Computed values

* Ge₄C in C2/m, No. 12: PET-OMAD-S (machine-learned potential) B0 92 GPa
* Rb₂PtH₄ in I4/mmm, No. 139: optB88-vdW B0 17 GPa
* TlAu₃O₂ in P3̄m1, No. 164: MACE-MPA-0 (machine-learned potential) (remark: doubtful: it relaxed to a cell whose proportions differ from the given one's by over 8%) B0 15 GPa
* TiTaRu2 in P4/mmm: MACE-MPA-0 (machine-learned potential) B0 225 GPa
* Cd6S3Se2Te in P2/m: PET-OMat-S (machine-learned potential) B0 36 GPa
* AlBP₂ in P4̄m2, No. 115: MACE-MPA-0 (machine-learned potential) B0 80 GPa
* ScVSi₂ in Pmma, No. 51: MACE-MPA-0 (machine-learned potential) B0 109 GPa
* HfSnGe2O8 in I-4m2: MACE-MPA-0 (machine-learned potential) B0 191 GPa
* magnesium metatitanate in R3̄, No. 148, cell parameters taken from MgSiO₃: DFT-r2SCAN B0 337 GPa [observed: MgTiO3 (R-3): bulk modulus = 161 GPa (single crystal, high-pressure single-crystal X-ray diffraction)]
* Sb₂Hf₂O₇ in Fd3̄m, No. 227: SevenNet-0 (machine-learned potential) B0 160 GPa
* Nb₃Co₃GeSi₂ in P6̄, No. 174: SevenNet-l3i5 (machine-learned potential) B0 208 GPa
* Al₄NP₂As in R3m, No. 160: PET-OMat-S (machine-learned potential) B0 86 GPa
* ordered Mg₀.₅Zn₀.₅Se in R3m, No. 160: DFT-PBEsol B0 55 GPa
* Sc₆AlN₇ in C2/m, No. 12: DFT-PBE B0 202 GPa
* WZ indium(III) arsenide: DFT (LDA) B0 60 GPa [observed: InAs (zincblende, F-43m): bulk modulus = 60 GPa]
* wurtzite BP in P63mc: DFT (LDA) B0 177 GPa [observed: BP (F-43m): bulk modulus = 173 GPa]
* scandium(III) selenide in R3̄m, No. 166: DFT (LDA) B0 39 GPa
* zinc-blende cadmium selenide: Stillinger-Weber (force field) B0 54 GPa [observed: CdSe (P63mc): bulk modulus = 53.2 GPa (ultrasonics)]
* WTaFe₂ in Fm3̄m, No. 225: DFT-PBEsol B0 261 GPa
* tetrataenite (NiFe): DFT-PBEsol B0 206 GPa
* fcc titanium: WC B0 118 GPa [observed: Ti (P63/mmc): bulk modulus = 109.4 GPa (isothermal, piston-cylinder compression)]
* Cd₃Hg₂S₄Se in R3m, No. 160: revPBE+D3(BJ) B0 57 GPa
* Ru in Fm-3m: DFT-PBE B0 309 GPa [observed: Ru (hcp, P63/mmc): bulk modulus = 327 GPa]
* In₃Ga₄Sb₂As₅ in R3m, No. 160: PET-OMAD-S (machine-learned potential) B0 52 GPa
* ordered HgS₀.₅Te₀.₅ in P4̄m2, No. 115: Stillinger-Weber (force field) B0 51 GPa
* Mn2Pd3Ni3 in P4mm: PET-OMat-S (machine-learned potential) B0 149 GPa
* silicon dioxide in I4/mcm, No. 140: optB88-vdW B0 64 GPa [observed: SiO2 (amorphous, fused quartz): bulk modulus = 36.4 GPa (ultrasonic)]
* In₄AsN₃ in P4̄3m, No. 215: GFN1-xTB (tight binding) B0 70 GPa
* W in Im-3m: GFN1-xTB (tight binding) B0 283 GPa [observed: bulk modulus = 323.2 GPa (300 K)]
* ThRh3 in Pm-3m: SevenNet-0 (machine-learned potential) B0 167 GPa
* LiCdPtSn in F4̄3m, No. 216: DFT-r2SCAN B0 96 GPa
* zinc-blende cadmium telluride in F4̄3m, No. 216: PET-OMAD-S (machine-learned potential) B0 41 GPa [observed: bulk modulus = 42 GPa (zincblende)]